First-principles data

| compound | symmetry | system | theory | remark | result | experiment |
|---|---|---|---|---|---|---|
| rhombohedral Au2Ga2Ni3 | R-3m, no. 166 | - | optB88-vdW | - | computed band gap 0.00 eV | - |
| VFeCoAg | Pmmm | - | DFT-LDA | doubtful: it includes the strain energy of another functional's geometry | formation energy 0.21 eV/atom | - |
| Hf3S5Se | Cm | +1.5% shear strain between [010] and [100] | HSE06+D3 | doubtful | mean electron effective mass 0.57 m_e | - |
| Sn6GeSi3 | R3m | +1.5% biaxial strain in the (0001) plane | TPSS | doubtful: the k-mesh, or the interpolation on it, may be too coarse | density of states within about 0.2 eV of the Fermi level 0.085 states/eV per atom | - |
| monoclinic C5FeSe5 | C2/c, no. 15 | - | HSE06 hybrid DFT | - | computed band gap 2.24 eV | - |
| orthorhombic Cd2Ni3Pd3 | Pmmm, no. 47 | - | r2SCAN meta-GGA | - | density of states within about 0.2 eV of the Fermi level 0.757 states/eV per atom; spin polarisation near the Fermi level -58.66 %; shear modulus (Hill average) 49.36 GPa; Young's modulus (Hill average) 133.6 GPa; largest spin moment on one atom 0.764 μB; Poisson's ratio (Hill average) 0.353 | - |
| hexagonal ClN3O3Ru | P63mc, no. 186 | - | rVV10 | - | lowest optical phonon at the zone centre (negative if imaginary) 39.56 cm⁻¹ | - |
| langasite-type Ba3Fe3O14Si2Ta | - | spins parallel | SOGGA | doubtful: the cell isn't fully relaxed | net magnetic moment 0.65 μB/atom | - |
| monoclinic Li3O4Sb | C2/m, no. 12 | - | HSE06 hybrid DFT | - | mean electron effective mass 0.45 m_e | - |
| orthorhombic RuSiTi | Pnma, no. 62 | -3% biaxial strain in the (001) plane | GGA-PBEsol | - | density of states within about 0.4 eV of the Fermi level 0.557 states/eV per atom; energy relative to the unstrained cell 19.34 meV/atom; mean in-plane stress, positive in tension -7.856 GPa | - |
| tetragonal BiFeO3 | - | - | B3PW91 | - | net magnetic moment 0.00 μB/atom | BiFeO3 (perovskite): saturation moment per atom = 0.01 μB (in a saturating field, 5 K, weak ferromagnetism of canted antiferromagnet, epitaxial film, SQUID magnetometry) |
| tetragonal MoTa6 | I4/mmm, no. 139 | -4.5% biaxial strain in the (110) plane | EAM (force field) | - | volume 16.8 Å³/atom | - |
| tetragonal AuLuP2 | P4/nmm, no. 129 | - | GGA-PBEsol | - | formation energy -0.70 eV/atom | - |
| tetragonal O6Pb2RuTa | P4/mmm, no. 123 | - | r2SCAN meta-GGA | - | formation energy -1.85 eV/atom | - |
| tetragonal FeMn3Ti4 | I4/mmm, no. 139 | I4/mmm order with 50% unlike pairs | mBEEF | doubtful: it includes the strain energy of another functional's geometry | formation energy -0.16 eV/atom | - |
| MgTaCo4Ga2 | P4/mmm | - | r2SCAN meta-GGA | - | net magnetic moment 0.20 μB/atom | - |
| trigonal Pt2Sn2Te10V | P-3m1, no. 164 | - | rev-vdW-DF2 | - | density 7.794 g/cm³; mean distance to the nearest neighbour 2.832 Å; lattice constant a 4.085 Å; lattice constant c 28.82 Å; mean distance from the Te site to its 3 nearest neighbours 2.838 Å | - |
| Rh2O3(II)-type Fe2O3 | Pbcn, no. 60 | -2.25% biaxial strain in the (100) plane | r2SCAN meta-GGA | - | lattice constant a 7.668 Å; lattice constant b 4.987 Å; lattice constant c 5.138 Å; density 5.398 g/cm³; mean distance to the nearest neighbour 1.956 Å; shortest distance from Fe to its first shell of neighbours 1.955 Å | unstrained Fe2O3 (hematite, R-3c): density = 5.27 g/cm³ (298 K) |
| monoclinic GeO3Sn | P21/m, no. 11 | - | HSE06+D3 | - | computed smallest direct gap 2.851 eV | - |
| hexagonal Ge2Mn3Pb | P6/mmm, no. 191 | - | PBEsol+SOC | - | density of states within about 0.2 eV of the Fermi level 0.480 states/eV per atom; largest spin moment on one atom 2.019 μB; largest orbital moment on one atom, in size 0.020 μB | - |
| CH3Cl | Cmc21 | at 6 GPa | vdW-DF3-opt2 | - | volume 8.7 Å³/atom | - |
| CoCu | Pm-3m | - | r2SCAN meta-GGA | - | formation energy 0.30 eV/atom | - |
| tetragonal AgMnPd2 | P4/mmm, no. 123 | at 16 GPa | PBEsol+DMFT | - | largest lasting moment of a d shell in the paramagnet 3.979 μB; largest instantaneous moment of a d shell 4.068 μB | - |
| tetragonal Cu3IrSc4 | I4/mmm, no. 139 | I4/mmm order with 42% unlike pairs | r2SCAN+rVV10 | - | computed band gap 0.00 eV | - |
| orthorhombic GaLi2Se4Tl | Ama2, no. 40 | - | PET-OMAD-S (machine-learned potential) | - | volume 24.8 Å³/atom | - |
| tetragonal N8Si5Zr | I-4, no. 82 | - | evGW0@r2SCAN | - | computed smallest direct gap 5.006 eV | - |
| RbTiPO5 | Pna21 | at 10 GPa | GGA-PBEsol | - | volume 12.6 Å³/atom | RbTiPO5 (Pna21) at ambient pressure: volume = 14.00 Å³/atom (diffraction) |
| trigonal Al5CoNi4 | P3m1, no. 156 | at 2 GPa | MS1 | - | net magnetic moment 0.21 μB/atom | - |
| Mg2RuH6 | Fm-3m | at 3 GPa | MS2 | - | computed band gap 3.69 eV | - |
| tetragonal AsNbO2Sr | P4/mmm, no. 123 | - | GGA-PBEsol | - | density of states within about 0.2 eV of the Fermi level 0.117 states/eV per atom | - |
| monoclinic MnNi6Rh2 | C2/m, no. 12 | - | GGA-PBEsol | - | computed band gap 0.00 eV | - |
| tetragonal Ag2Al2CoCuTi2 | P-4m2, no. 115 | - | HSE06 hybrid DFT | - | density of states within about 0.2 eV of the Fermi level 0.344 states/eV per atom; spin polarisation near the Fermi level -27.77 % | - |